Simulation summary

Q: What does sX-LDA give for CsLiTeBr4Cl2 (C2) (at 4 GPa)?
A: The theoretical VBM–CBM gap is 2.74 eV.

Task: estimate the r2SCAN0 result for RbCuF<sub>6</sub> (#148) (on the lattice of RbAuF6).
Answer: theoretical VBM–CBM gap 3.65 eV

Task: estimate the DFT-HSE06 result for ordered CuCdS<sub>0.5</sub>Se<sub>1.5</sub> (#65).
Answer: theoretical VBM–CBM gap 0.00 eV

Q: What does DFT-r2SCAN give for AgNiI<sub>4</sub> (#5) (remark: doubtful: the gap is so narrow that the bands may be crossed or inverted)?
A: The theoretical VBM–CBM gap is 0.14 eV.

Task: estimate the r2SCAN+rVV10 result for Ca<sub>3</sub>Ni<sub>7</sub>SiGe (#166) (R-3m order with 0% unlike pairs).
Answer: theoretical VBM–CBM gap 0.00 eV

Task: estimate the DFT-HSE06 result for PdHgCu<sub>3</sub> (#15).
Answer: theoretical VBM–CBM gap 0.00 eV

Q: What does DFT-PBEsol give for TiSe2 (C2/m)?
A: The theoretical VBM–CBM gap is 0.00 eV.
When TiSe2 (P-3m1) is measured, the band gap is 0.07 eV.

Task: estimate the DFT (LDA) result for Ba<sub>3</sub>Mg<sub>3</sub>In<sub>2</sub>Ga (#189).
Answer: theoretical VBM–CBM gap 0.00 eV